Relaxed structures from a DFT study of Co on Ge's site in GeO2 (P3121)

They can include metastable forms and reference structures, such as a clean host or a free molecule. Learned potentials proposed many of the starting structures, and made any amorphous part.

A periodic cell (CoGe23O48, charge +3, net moment 2 μB), relaxed in DD-RSH-CAM with forces of up to 0.13 eV/Å left:
72
Lattice="-4.9875 -8.6387 0 -9.9751 0 0 0 0 -11.3487" pbc="T T T"
Ge -11.083 -2.12 -11.237
O -6.494 -0.283 -10.998
O -4.151 -4.603 -10.834
O -9.188 -4.882 -10.733
O -1.792 -0.623 -10.74
O -8.934 -7.582 -10.107
O -6.244 -2.949 -10.056
O -13.65 -7.54 -9.871
O -11.151 -3.192 -9.88
Co -10.854 -8.012 -9.671
O -14.231 -8.496 -9.545
Ge -5.262 -4.255 -9.548
Ge -10.171 -4.499 -9.385
Ge -2.754 -0.093 -9.439
O -6.22 -5.597 -9.062
O -11.013 -5.985 -8.954
O -3.865 -1.256 -8.865
O -6.871 -8.075 -8.135
O -4.342 -3.877 -8.146
O -11.46 -8.285 -8.043
O -9.22 -4.183 -7.989
Ge -6.152 -6.588 -7.661
Ge -3.766 -2.384 -7.556
Ge -11.139 -6.772 -7.333
O -4.569 -6.825 -7.068
O -2.147 -2.599 -7.034
O -9.528 -6.906 -6.794
Ge -8.714 -3.334 -6.62
O -7.066 -2.978 -6.598
O -6.999 -5.939 -6.292
O -12.104 -5.968 -6.208
O -9.612 -1.972 -6.164
O -4.606 -1.749 -6.206
Ge -3.742 -6.271 -5.678
Ge -1.292 -1.993 -5.688
Ge -8.508 -6.299 -5.6
Ge -6.133 -2.006 -5.507
O -9.085 -4.589 -5.257
O -1.797 -0.445 -5.18
O -6.857 -0.509 -5.129
O -4.284 -4.775 -5.02
O -13.807 -7.368 -4.365
O -11.321 -3.077 -4.338
O -8.565 -7.253 -4.19
O -6.023 -2.894 -4.021
Ge -10.184 -4.226 -3.818
Ge -7.822 -0.003 -3.797
Ge -2.679 -0.03 -3.771
Ge -5.243 -4.36 -3.679
O -10.942 -5.72 -3.538
O -3.619 -1.383 -3.257
O -8.809 -1.266 -3.19
O -6.357 -5.532 -3.143
O -11.796 -8.13 -2.508
O -9.199 -3.849 -2.49
O -6.665 -8.271 -2.438
O -4.121 -4.036 -2.244
Ge -11.084 -6.647 -2.089
Ge -6.194 -6.727 -1.902
Ge -8.636 -2.338 -1.859
Ge -3.533 -2.336 -1.847
O -4.534 -6.695 -1.468
O -9.57 -6.94 -1.352
O -7.012 -2.548 -1.368
O -1.991 -2.739 -1.245
O -12.006 -5.702 -0.96
Ge -3.687 -5.327 -0.929
O -4.475 -1.785 -0.567
O -7.03 -6.261 -0.478
O -9.496 -1.862 -0.454
Ge -6.123 -1.895 -0.063
Ge -8.661 -6.362 -0.032

A periodic cell (CoGe23O48, charge +2, net moment 5 μB), relaxed in DD-RSH-CAM with forces of up to 0.21 eV/Å left:
72
Lattice="-4.9875 -8.6387 0 -9.9751 0 0 0 0 -11.3487" pbc="T T T"
Ge -8.651 -6.287 -11.323
Ge -11.055 -2.005 -11.251
O -6.761 -0.431 -10.955
O -9.284 -4.795 -10.781
O -4.074 -4.566 -10.832
O -1.759 -0.498 -10.804
O -6.221 -3 -10.061
O -8.705 -7.367 -10
O -11.122 -3.029 -9.875
Ge -7.694 -8.636 -9.455
O -14.302 -8.096 -9.543
Ge -5.189 -4.262 -9.539
Ge -10.192 -4.381 -9.388
Co -7.501 -0.033 -9.434
O -9.277 -0.702 -9.246
O -6.086 -5.643 -9.068
O -11.206 -5.657 -8.866
O -3.725 -1.269 -8.925
O -6.774 -8.134 -8.087
O -9.085 -4.048 -8.095
O -4.302 -3.839 -8.135
O -11.727 -8.221 -7.939
Ge -6.058 -6.636 -7.666
Ge -3.671 -2.344 -7.597
Ge -11.124 -6.703 -7.497
O -9.497 -6.91 -6.979
O -4.489 -6.83 -7.016
O -2.08 -2.606 -7.01
Ge -8.666 -3.323 -6.636
O -7.022 -2.929 -6.604
O -6.976 -5.946 -6.352
O -4.539 -1.709 -6.252
O -11.972 -5.987 -6.186
O -9.553 -1.972 -6.116
Ge -13.578 -6.261 -5.665
Ge -8.511 -6.34 -5.739
Ge -1.24 -1.987 -5.666
Ge -6.054 -1.977 -5.528
O -9.081 -4.621 -5.339
O -6.749 -0.485 -5.096
O -1.733 -0.441 -5.141
O -4.163 -4.757 -5.02
O -13.704 -7.343 -4.335
O -8.581 -7.264 -4.307
O -11.289 -3.097 -4.335
O -5.94 -2.884 -4.055
Ge -10.156 -4.273 -3.865
Ge -12.72 -8.631 -3.777
Ge -7.66 -8.628 -3.782
Ge -5.168 -4.353 -3.715
O -10.907 -5.754 -3.533
O -3.613 -1.343 -3.264
O -6.287 -5.539 -3.239
O -8.726 -1.271 -3.216
O -9.157 -3.866 -2.557
O -11.733 -8.139 -2.461
O -6.718 -8.186 -2.421
O -4.097 -3.996 -2.24
Ge -11.029 -6.645 -2.05
Ge -6.216 -6.64 -1.901
Ge -8.596 -2.368 -1.899
Ge -3.535 -2.275 -1.836
O -4.556 -6.653 -1.443
O -6.986 -2.642 -1.391
O -9.518 -6.92 -1.321
O -1.992 -2.655 -1.238
O -11.995 -5.672 -0.992
Ge -3.667 -5.294 -0.945
O -7.061 -6.018 -0.562
O -4.518 -1.715 -0.589
O -9.475 -1.824 -0.533
Ge -6.143 -1.938 -0.07

A periodic cell (CoGe23O48, charge +1, net moment 4 μB), relaxed in DD-RSH-CAM with forces of up to 0.25 eV/Å left:
72
Lattice="-4.9875 -8.6387 0 -9.9751 0 0 0 0 -11.3487" pbc="T T T"
Ge -11.09 -1.996 -11.341
O -6.727 -0.474 -10.97
O -9.267 -4.82 -10.801
O -4.228 -4.715 -10.774
O -1.688 -0.48 -10.778
O -13.736 -7.325 -10.095
O -8.697 -7.386 -10.019
O -11.19 -3.056 -9.984
O -6.236 -2.978 -10.037
Co -12.395 -8.621 -9.47
Ge -7.669 -8.636 -9.458
Ge -10.237 -4.377 -9.462
Ge -5.251 -4.257 -9.452
O -11.227 -5.649 -8.877
O -6.221 -5.565 -8.926
O -3.701 -1.253 -8.897
O -8.735 -1.333 -8.818
O -6.682 -8.146 -8.137
O -9.211 -3.939 -8.135
O -4.274 -3.818 -8.119
O -11.779 -8.128 -7.935
Ge -6.112 -6.63 -7.573
Ge -3.639 -2.329 -7.562
Ge -11.102 -6.633 -7.455
Ge -8.628 -2.515 -7.431
O -4.484 -6.829 -7.062
O -9.474 -6.847 -6.989
O -7.004 -2.637 -6.963
O -2.038 -2.594 -7.009
O -6.979 -6.038 -6.214
O -9.538 -1.752 -6.22
O -4.527 -1.702 -6.233
O -11.986 -5.979 -6.144
Ge -3.638 -6.261 -5.671
Ge -1.18 -1.978 -5.657
Ge -8.579 -6.262 -5.645
Ge -6.109 -1.958 -5.639
O -4.265 -4.764 -5.127
O -9.195 -4.749 -5.116
O -6.773 -0.468 -5.127
O -1.754 -0.457 -5.137
O -13.735 -7.365 -4.358
O -8.695 -7.346 -4.317
O -11.216 -3.049 -4.322
O -6.183 -3.003 -4.284
Ge -10.199 -4.32 -3.783
Ge -5.211 -4.316 -3.77
Ge -7.749 0 -3.792
Ge -2.727 -0.01 -3.792
O -11.187 -5.615 -3.256
O -3.695 -1.321 -3.262
O -6.241 -5.584 -3.247
O -8.741 -1.276 -3.219
O -11.757 -8.176 -2.456
O -6.754 -8.191 -2.442
O -9.248 -3.867 -2.43
O -4.202 -3.909 -2.431
Ge -11.108 -6.688 -1.924
Ge -6.188 -6.667 -1.923
Ge -8.62 -2.368 -1.895
Ge -3.578 -2.389 -1.922
O -4.57 -6.892 -1.361
O -6.996 -2.64 -1.408
O -9.523 -6.938 -1.336
O -1.979 -2.605 -1.346
O -7.033 -6.054 -0.562
O -12.008 -6.039 -0.587
O -4.47 -1.793 -0.582
O -9.465 -1.786 -0.507
Ge -3.665 -6.137 -0.147
Ge -6.096 -1.989 -0.107
Ge -8.634 -6.311 -0.006

A periodic cell (CoGe23O48, net moment 5 μB), relaxed in DD-RSH-CAM:
72
Lattice="-4.9875 -8.6387 0 -9.9751 0 0 0 0 -11.3487" pbc="T T T"
Ge -11.106 -1.972 -11.345
O -9.227 -4.787 -10.796
O -4.231 -4.756 -10.808
O -6.729 -0.477 -10.8
O -1.734 -0.465 -10.797
O -8.694 -7.364 -10.011
O -13.71 -7.348 -10.035
O -11.186 -3.039 -10
O -6.215 -3.049 -10.017
Ge -10.194 -4.324 -9.453
Ge -5.206 -4.315 -9.462
Co -7.724 -0.002 -9.458
Ge -2.705 0 -9.458
O -11.203 -5.591 -8.9
O -6.197 -5.601 -8.916
O -8.722 -1.294 -8.882
O -3.704 -1.278 -8.907
O -11.718 -8.162 -8.116
O -6.725 -8.172 -8.117
O -9.22 -3.883 -8.106
O -4.242 -3.852 -8.118
Ge -11.11 -6.659 -7.557
Ge -6.12 -6.666 -7.57
Ge -3.634 -2.348 -7.566
Ge -8.629 -2.376 -7.547
O -9.503 -6.89 -7.012
O -4.516 -6.893 -7.013
O -7.018 -2.59 -7.004
O -2.032 -2.585 -7.005
O -11.998 -6.055 -6.215
O -7.008 -6.055 -6.231
O -9.511 -1.762 -6.207
O -4.525 -1.734 -6.231
Ge -8.612 -6.283 -5.676
Ge -3.631 -6.286 -5.672
Ge -6.128 -1.967 -5.674
Ge -1.146 -1.978 -5.665
O -9.218 -4.779 -5.121
O -4.236 -4.779 -5.123
O -6.735 -0.461 -5.125
O -1.742 -0.467 -5.122
O -13.693 -7.361 -4.334
O -8.697 -7.359 -4.337
O -11.204 -3.049 -4.325
O -6.204 -3.033 -4.329
Ge -7.7 -8.637 -3.784
Ge -10.194 -4.322 -3.782
Ge -5.205 -4.314 -3.784
Ge -7.705 0.001 -3.783
O -11.191 -5.604 -3.238
O -6.214 -5.588 -3.241
O -8.703 -1.278 -3.232
O -3.706 -1.28 -3.233
O -11.722 -8.175 -2.442
O -6.732 -8.168 -2.445
O -9.224 -3.858 -2.443
O -4.23 -3.857 -2.445
Ge -11.114 -6.67 -1.893
Ge -6.132 -6.659 -1.901
Ge -8.617 -2.353 -1.894
Ge -3.622 -2.353 -1.892
O -4.523 -6.876 -1.358
O -7.008 -2.586 -1.352
O -9.511 -6.904 -1.337
O -2.018 -2.583 -1.335
O -7.019 -6.053 -0.56
O -12.005 -6.05 -0.561
O -9.501 -1.747 -0.551
O -4.514 -1.745 -0.556
Ge -8.621 -6.29 -0.001
Ge -3.641 -6.263 -0.019
Ge -6.121 -1.98 -0.011

A periodic cell (CoGe23O48, charge -1, net moment 4 μB), relaxed in DD-RSH-CAM with forces of up to 0.17 eV/Å left:
72
Lattice="-4.9875 -8.6387 0 -9.9751 0 0 0 0 -11.3487" pbc="T T T"
Ge -8.623 -6.286 -11.345
Ge -3.677 -6.27 -11.318
Ge -11.093 -2.005 -11.328
O -4.281 -4.718 -10.864
O -6.707 -0.399 -10.888
O -9.215 -4.79 -10.766
O -1.722 -0.493 -10.791
O -8.671 -7.368 -10.016
O -13.813 -7.251 -9.96
O -11.212 -3.102 -10.013
O -6.2 -2.986 -10.024
Ge -5.215 -4.276 -9.496
Co -7.759 0 -9.458
Ge -2.682 0.001 -9.458
Ge -10.202 -4.361 -9.418
O -8.823 -1.389 -8.956
O -11.187 -5.653 -8.893
O -6.225 -5.535 -8.901
O -3.682 -1.27 -8.899
O -6.708 -8.144 -8.126
O -9.268 -3.92 -8.05
O -4.228 -3.847 -8.149
O -11.697 -8.238 -8.027
Ge -11.108 -6.74 -7.551
Ge -6.105 -6.633 -7.587
Ge -8.663 -2.368 -7.597
Ge -3.634 -2.351 -7.57
O -9.482 -6.901 -7.002
O -4.517 -6.88 -7.004
O -7.055 -2.612 -7.013
O -2.038 -2.587 -6.994
O -11.974 -6.054 -6.214
O -6.994 -6.051 -6.23
O -9.504 -1.768 -6.206
O -4.541 -1.756 -6.24
Ge -13.581 -6.283 -5.68
Ge -8.599 -6.283 -5.679
Ge -11.105 -1.988 -5.664
Ge -6.157 -1.974 -5.708
O -9.203 -4.792 -5.094
O -4.216 -4.777 -5.129
O -6.723 -0.469 -5.114
O -1.732 -0.479 -5.117
O -6.209 -3.043 -4.356
O -13.682 -7.358 -4.338
O -8.68 -7.359 -4.337
O -11.189 -3.058 -4.322
Ge -10.185 -4.332 -3.766
Ge -5.198 -4.306 -3.8
Ge -7.697 0 -3.784
Ge -2.702 0 -3.784
O -11.195 -5.597 -3.212
O -6.201 -5.582 -3.246
O -8.692 -1.281 -3.23
O -3.688 -1.283 -3.232
O -11.713 -8.168 -2.451
O -4.218 -3.847 -2.471
O -6.723 -8.159 -2.45
O -9.204 -3.86 -2.436
Ge -11.145 -6.664 -1.859
Ge -6.118 -6.651 -1.903
Ge -8.594 -2.354 -1.886
Ge -3.61 -2.356 -1.887
O -4.518 -6.872 -1.359
O -6.987 -2.584 -1.352
O -9.529 -6.883 -1.326
O -2.007 -2.592 -1.335
O -7.026 -6.051 -0.572
O -12.045 -6.026 -0.554
O -9.505 -1.757 -0.563
O -4.495 -1.736 -0.566
Ge -6.12 -1.897 -0.016

A periodic cell (CoGe23O48, charge -2, net moment 3 μB), relaxed in DD-RSH-CAM:
72
Lattice="-4.9875 -8.6387 0 -9.9751 0 0 0 0 -11.3487" pbc="T T T"
Ge -8.623 -6.294 -11.347
Ge -3.705 -6.23 -11.301
Ge -11.062 -2.059 -11.29
O -6.709 -0.302 -11.025
O -4.302 -4.637 -10.923
O -1.696 -0.538 -10.787
O -9.222 -4.817 -10.733
O -8.627 -7.382 -10.028
O -13.956 -7.169 -9.964
O -11.238 -3.177 -10
O -6.204 -2.911 -10.042
Co -12.808 -8.637 -9.458
Ge -7.618 -8.637 -9.458
Ge -5.228 -4.219 -9.542
Ge -10.215 -4.416 -9.373
O -8.965 -1.47 -8.953
O -11.19 -5.726 -8.874
O -6.25 -5.458 -8.913
O -3.638 -1.253 -8.885
O -4.234 -3.819 -8.183
O -6.679 -8.1 -8.132
O -9.29 -3.999 -7.991
O -11.701 -8.332 -7.888
Ge -6.072 -6.579 -7.626
Ge -8.69 -2.407 -7.615
Ge -3.634 -2.343 -7.567
Ge -11.112 -6.826 -7.525
O -9.458 -6.897 -7
O -4.492 -6.823 -7.028
O -7.075 -2.653 -7.021
O -2.049 -2.601 -6.967
O -11.941 -6.044 -6.19
O -6.967 -6.036 -6.247
O -9.485 -1.855 -6.157
O -4.556 -1.747 -6.25
Ge -13.556 -6.269 -5.69
Ge -8.572 -6.273 -5.692
Ge -6.186 -1.956 -5.746
Ge -11.094 -2.022 -5.643
O -9.183 -4.799 -5.067
O -4.202 -4.766 -5.132
O -6.739 -0.474 -5.096
O -1.705 -0.501 -5.106
O -13.71 -7.366 -4.365
O -8.64 -7.36 -4.352
O -6.203 -3.024 -4.383
O -11.207 -3.094 -4.301
Ge -5.197 -4.283 -3.818
Ge -7.73 0 -3.784
Ge -2.675 -0.001 -3.784
Ge -10.184 -4.356 -3.748
O -6.22 -5.548 -3.268
O -11.187 -5.618 -3.184
O -8.721 -1.275 -3.205
O -3.65 -1.283 -3.216
O -11.733 -8.164 -2.467
O -6.694 -8.138 -2.46
O -4.199 -3.841 -2.497
O -9.191 -3.872 -2.433
Ge -6.108 -6.617 -1.924
Ge -8.57 -2.369 -1.878
Ge -3.586 -2.368 -1.874
Ge -11.175 -6.683 -1.819
O -4.499 -6.783 -1.41
O -6.956 -2.592 -1.375
O -9.546 -6.893 -1.314
O -1.982 -2.609 -1.318
O -7.038 -6.038 -0.601
O -4.471 -1.74 -0.568
O -12.065 -5.984 -0.545
O -9.483 -1.813 -0.541
Ge -6.125 -1.81 -0.042

A periodic cell (CoGe23O48, charge -3), relaxed in DD-RSH-CAM:
72
Lattice="-4.9875 -8.6387 0 -9.9751 0 0 0 0 -11.3487" pbc="T T T"
Ge -3.691 -6.118 -11.251
Ge -6.178 -1.64 -11.344
Ge -11.051 -2.148 -11.23
O -6.783 -0.127 -11.081
O -4.356 -4.504 -11.029
O -9.182 -4.827 -10.683
O -1.625 -0.6 -10.734
O -8.592 -7.418 -10.069
O -11.279 -3.306 -9.982
O -6.153 -2.757 -9.999
O -3.994 -6.827 -9.793
Ge -5.229 -4.131 -9.594
Ge -2.587 0 -9.459
Co -13.218 -8.635 -9.448
Ge -10.215 -4.505 -9.323
O -8.968 -1.809 -9.128
O -11.132 -5.885 -8.92
O -6.289 -5.334 -8.935
O -3.599 -1.226 -8.852
O -6.619 -8.037 -8.181
O -4.2 -3.81 -8.23
O -9.352 -4.128 -7.884
O -11.772 -8.503 -7.839
Ge -6.058 -6.493 -7.689
Ge -8.679 -2.516 -7.667
Ge -11.162 -6.994 -7.57
Ge -3.628 -2.347 -7.566
O -9.498 -7.025 -6.995
O -4.525 -6.773 -7.007
O -7.078 -2.737 -7.022
O -2.054 -2.618 -6.944
O -11.94 -6.085 -6.251
O -7.01 -6.008 -6.321
O -4.566 -1.758 -6.258
O -9.466 -1.857 -6.234
Ge -6.21 -1.944 -5.792
Ge -13.539 -6.257 -5.699
Ge -8.597 -6.315 -5.749
Ge -11.05 -2.047 -5.654
O -9.198 -4.856 -5.079
O -4.148 -4.745 -5.113
O -6.746 -0.486 -5.084
O -1.642 -0.528 -5.091
O -13.706 -7.357 -4.37
O -8.577 -7.373 -4.376
O -6.198 -3.013 -4.411
O -11.152 -3.112 -4.305
Ge -12.726 -8.636 -3.782
Ge -5.176 -4.246 -3.828
Ge -2.617 -0.001 -3.78
Ge -10.159 -4.396 -3.74
O -6.168 -5.532 -3.264
O -8.727 -1.268 -3.19
O -3.596 -1.266 -3.189
O -11.186 -5.62 -3.147
O -11.724 -8.154 -2.486
O -6.63 -8.116 -2.467
O -9.121 -3.893 -2.465
O -4.212 -3.788 -2.489
Ge -6.061 -6.594 -1.912
Ge -8.551 -2.38 -1.871
Ge -11.195 -6.697 -1.771
Ge -3.617 -2.327 -1.817
O -9.548 -6.875 -1.311
O -4.473 -6.774 -1.339
O -6.951 -2.544 -1.32
O -2.03 -2.629 -1.247
O -7.035 -6.024 -0.618
O -9.515 -1.883 -0.559
O -4.512 -1.616 -0.567
O -12.062 -5.905 -0.538
Ge -8.612 -6.29 0

A periodic cell (CoGe23O48, charge -3, net moment 2 μB), relaxed in DD-RSH-CAM with forces of up to 0.11 eV/Å left:
72
Lattice="-4.9875 -8.6387 0 -9.9751 0 0 0 0 -11.3487" pbc="T T T"
Ge -3.705 -6.218 -11.296
Ge -11.057 -2.08 -11.282
O -6.762 -0.294 -11.036
O -4.326 -4.625 -10.946
O -1.67 -0.547 -10.779
O -9.198 -4.809 -10.716
O -8.621 -7.394 -10.042
O -11.25 -3.199 -9.988
O -6.183 -2.864 -10.027
O -13.952 -7.125 -9.934
Ge -5.23 -4.201 -9.551
Co -12.841 -8.636 -9.459
Ge -2.618 0 -9.458
Ge -10.217 -4.437 -9.365
O -8.957 -1.514 -8.984
O -11.168 -5.774 -8.889
O -6.262 -5.439 -8.927
O -3.631 -1.247 -8.873
O -4.213 -3.83 -8.197
O -6.656 -8.092 -8.138
O -9.316 -4.01 -7.969
O -11.753 -8.34 -7.877
Ge -6.068 -6.56 -7.635
Ge -8.69 -2.42 -7.62
Ge -3.627 -2.352 -7.563
Ge -11.116 -6.85 -7.517
O -9.463 -6.954 -6.993
O -4.485 -6.785 -7.03
O -7.071 -2.663 -7.031
O -2.041 -2.618 -6.959
O -6.98 -6.012 -6.265
O -4.56 -1.75 -6.251
O -11.928 -6.038 -6.188
O -9.476 -1.829 -6.171
Ge -8.578 -6.281 -5.701
Ge -13.549 -6.248 -5.682
Ge -6.192 -1.959 -5.747
Ge -11.084 -2.012 -5.642
O -9.218 -4.806 -5.1
O -4.176 -4.734 -5.123
O -6.747 -0.47 -5.101
O -1.705 -0.484 -5.121
O -13.717 -7.355 -4.363
O -6.225 -3.027 -4.381
O -8.637 -7.348 -4.34
O -11.189 -3.066 -4.281
Ge -12.725 -8.637 -3.783
Ge -10.187 -4.361 -3.753
Ge -5.201 -4.277 -3.815
Ge -2.672 -0.001 -3.783
O -6.203 -5.574 -3.289
O -11.212 -5.608 -3.182
O -8.732 -1.278 -3.203
O -3.648 -1.295 -3.229
O -11.73 -8.167 -2.468
O -4.23 -3.836 -2.468
O -6.692 -8.156 -2.446
O -9.159 -3.902 -2.45
Ge -6.097 -6.627 -1.926
Ge -8.561 -2.388 -1.885
Ge -3.592 -2.36 -1.866
Ge -11.18 -6.678 -1.817
O -4.488 -6.809 -1.398
O -6.94 -2.596 -1.378
O -9.546 -6.886 -1.315
O -1.993 -2.63 -1.301
O -7.026 -6.023 -0.605
O -4.476 -1.685 -0.572
O -12.058 -5.979 -0.53
O -9.473 -1.858 -0.534
Ge -8.612 -6.287 -0.002
Ge -6.13 -1.786 -0.048

A periodic cell (CoGe23O48, charge -3, net moment 4 μB), relaxed in DD-RSH-CAM with forces of up to 0.11 eV/Å left:
72
Lattice="-4.9875 -8.6387 0 -9.9751 0 0 0 0 -11.3487" pbc="T T T"
Ge -3.703 -6.228 -11.304
Ge -11.061 -2.052 -11.293
O -6.706 -0.304 -11.017
O -4.297 -4.638 -10.916
O -1.695 -0.526 -10.792
O -9.236 -4.815 -10.74
O -8.634 -7.375 -10.02
O -13.955 -7.176 -9.971
O -11.243 -3.164 -9.993
O -6.217 -2.916 -10.049
Co -12.801 -8.633 -9.457
Ge -7.624 -8.636 -9.458
Ge -5.236 -4.221 -9.541
Ge -10.222 -4.412 -9.374
O -11.203 -5.715 -8.864
O -6.257 -5.467 -8.919
O -8.957 -1.462 -8.946
O -3.645 -1.259 -8.892
O -4.245 -3.821 -8.177
O -6.676 -8.11 -8.128
O -9.28 -3.995 -8.001
O -11.694 -8.327 -7.897
Ge -6.068 -6.583 -7.624
Ge -8.681 -2.406 -7.612
Ge -3.629 -2.345 -7.565
Ge -11.104 -6.822 -7.519
O -9.445 -6.901 -7.01
O -4.478 -6.816 -7.035
O -7.06 -2.652 -7.027
O -2.037 -2.608 -6.976
O -11.931 -6.051 -6.177
O -6.959 -6.035 -6.241
O -9.476 -1.85 -6.155
O -4.546 -1.735 -6.244
Ge -13.555 -6.259 -5.683
Ge -8.569 -6.273 -5.692
Ge -6.18 -1.948 -5.742
Ge -11.09 -2.02 -5.643
O -9.189 -4.795 -5.079
O -4.196 -4.748 -5.136
O -6.747 -0.46 -5.105
O -1.706 -0.494 -5.114
O -13.723 -7.357 -4.357
O -8.654 -7.361 -4.351
O -6.212 -3.017 -4.378
O -11.209 -3.09 -4.296
Ge -5.203 -4.282 -3.817
Ge -7.742 -0.001 -3.784
Ge -2.681 -0.004 -3.784
Ge -10.188 -4.363 -3.75
O -6.225 -5.556 -3.277
O -11.198 -5.627 -3.19
O -8.736 -1.286 -3.216
O -3.663 -1.29 -3.222
O -11.744 -8.179 -2.457
O -6.699 -8.15 -2.452
O -4.21 -3.849 -2.483
O -9.187 -3.892 -2.429
Ge -6.109 -6.622 -1.926
Ge -8.571 -2.378 -1.885
Ge -3.587 -2.371 -1.873
Ge -11.175 -6.692 -1.821
O -4.494 -6.789 -1.412
O -6.949 -2.584 -1.385
O -9.541 -6.905 -1.317
O -1.978 -2.61 -1.321
O -7.03 -6.03 -0.593
O -4.462 -1.733 -0.558
O -12.055 -5.984 -0.539
O -9.472 -1.818 -0.535
Ge -8.621 -6.292 -0.001
Ge -6.12 -1.811 -0.046

A periodic cell (CoGe23O48, charge +2, net moment 3 μB), relaxed in DD-RSH-CAM with forces of up to 0.32 eV/Å left:
72
Lattice="-4.9875 -8.6387 0 -9.9751 0 0 0 0 -11.3487" pbc="T T T"
Ge -8.649 -6.287 -11.321
Ge -11.058 -2.006 -11.244
O -6.77 -0.43 -10.954
O -9.272 -4.792 -10.779
O -4.069 -4.564 -10.835
O -1.766 -0.501 -10.8
O -6.216 -2.999 -10.063
O -8.711 -7.368 -10.002
O -11.131 -3.039 -9.876
Ge -7.702 -8.637 -9.453
O -14.324 -8.134 -9.509
Ge -5.183 -4.265 -9.542
Ge -10.189 -4.383 -9.389
Co -7.501 -0.032 -9.433
O -9.267 -0.75 -9.225
O -6.076 -5.652 -9.079
O -11.199 -5.666 -8.869
O -3.732 -1.271 -8.929
O -6.796 -8.132 -8.077
O -9.088 -4.048 -8.094
O -4.297 -3.843 -8.136
O -11.731 -8.224 -7.937
Ge -6.059 -6.639 -7.673
Ge -3.674 -2.345 -7.601
Ge -11.128 -6.704 -7.493
O -9.503 -6.915 -6.972
O -4.494 -6.837 -7.015
O -2.079 -2.604 -7.018
Ge -8.658 -3.329 -6.637
O -7.016 -2.93 -6.601
O -6.978 -5.934 -6.366
O -4.541 -1.702 -6.259
O -11.981 -5.987 -6.185
O -9.551 -1.984 -6.11
Ge -13.588 -6.262 -5.665
Ge -8.505 -6.339 -5.744
Ge -1.241 -1.995 -5.67
Ge -6.053 -1.967 -5.532
O -9.08 -4.623 -5.339
O -6.759 -0.479 -5.101
O -1.719 -0.446 -5.142
O -4.175 -4.758 -5.025
O -13.706 -7.337 -4.329
O -8.562 -7.265 -4.314
O -11.298 -3.115 -4.348
O -5.925 -2.862 -4.054
Ge -10.157 -4.28 -3.867
Ge -12.724 -8.628 -3.776
Ge -7.642 -8.625 -3.784
Ge -5.171 -4.34 -3.717
O -10.887 -5.772 -3.539
O -3.601 -1.331 -3.258
O -6.295 -5.516 -3.228
O -8.733 -1.265 -3.215
O -9.167 -3.859 -2.556
O -11.737 -8.141 -2.456
O -6.701 -8.177 -2.424
O -4.099 -3.986 -2.243
Ge -11.023 -6.649 -2.051
Ge -6.213 -6.629 -1.901
Ge -8.607 -2.363 -1.899
Ge -3.534 -2.267 -1.834
O -4.55 -6.635 -1.448
O -6.993 -2.636 -1.395
O -9.517 -6.923 -1.317
O -1.996 -2.654 -1.233
O -11.984 -5.661 -1.005
Ge -3.655 -5.28 -0.95
O -7.055 -6.019 -0.555
O -4.526 -1.707 -0.593
O -9.479 -1.823 -0.527
Ge -6.149 -1.937 -0.073

A periodic cell (CoGe23O48, charge +4, net moment 3 μB), relaxed in DD-RSH-CAM with forces of up to 0.19 eV/Å left:
72
Lattice="-4.9875 -8.6387 0 -9.9751 0 0 0 0 -11.3487" pbc="T T T"
Ge -8.594 -6.288 -11.312
Ge -11.057 -1.992 -11.23
O -6.598 -0.365 -10.988
O -9.211 -4.783 -10.769
O -4.11 -4.663 -10.772
O -1.792 -0.499 -10.781
Co -11.703 -7.192 -10.273
O -13.829 -7.689 -10.049
O -8.823 -7.409 -10.02
O -6.232 -3.004 -10.004
O -11.033 -2.979 -9.811
Ge -5.224 -4.3 -9.477
O -14.257 -8.569 -9.416
Ge -10.095 -4.328 -9.381
Ge -2.783 -0.028 -9.449
O -11.123 -5.728 -8.99
O -6.174 -5.648 -9.023
O -3.795 -1.297 -8.915
O -11.698 -8.121 -8.339
O -6.813 -8.152 -8.118
O -4.285 -3.888 -8.113
O -9.143 -4.196 -7.963
Ge -6.144 -6.657 -7.626
Ge -3.692 -2.372 -7.578
Ge -11.098 -6.655 -7.478
O -4.539 -6.867 -7.053
O -2.091 -2.624 -7.017
O -9.535 -6.992 -6.93
Ge -8.674 -3.367 -6.561
O -7.019 -3.055 -6.502
O -7.035 -6.009 -6.286
O -4.572 -1.727 -6.252
O -12.054 -6.028 -6.246
O -9.564 -1.995 -6.122
Ge -8.567 -6.381 -5.659
Ge -3.688 -6.309 -5.675
Ge -1.257 -1.99 -5.675
Ge -6.05 -2.041 -5.478
O -9.149 -4.677 -5.264
O -1.773 -0.443 -5.167
O -6.785 -0.538 -5.131
O -4.208 -4.802 -5.029
O -13.713 -7.384 -4.345
O -11.309 -3.073 -4.32
O -8.665 -7.326 -4.245
O -5.882 -2.888 -3.975
Ge -10.204 -4.246 -3.801
Ge -7.741 -0.036 -3.796
Ge -2.695 -0.043 -3.78
Ge -5.164 -4.393 -3.689
O -11.079 -5.653 -3.393
O -6.306 -5.553 -3.205
O -3.589 -1.418 -3.241
O -8.734 -1.299 -3.204
O -11.717 -8.187 -2.477
O -9.206 -3.87 -2.482
O -6.728 -8.242 -2.425
O -4.045 -4.083 -2.2
Ge -11.042 -6.692 -2.038
Ge -6.21 -6.705 -1.921
Ge -8.629 -2.362 -1.866
Ge -3.501 -2.348 -1.825
O -4.545 -6.719 -1.468
O -7.018 -2.645 -1.342
O -9.572 -6.943 -1.231
O -1.989 -2.759 -1.153
Ge -3.701 -5.368 -0.897
O -12.057 -6.021 -0.708
O -4.5 -1.761 -0.585
O -7.008 -6.094 -0.537
O -9.474 -1.771 -0.492
Ge -6.094 -2.049 -0.052
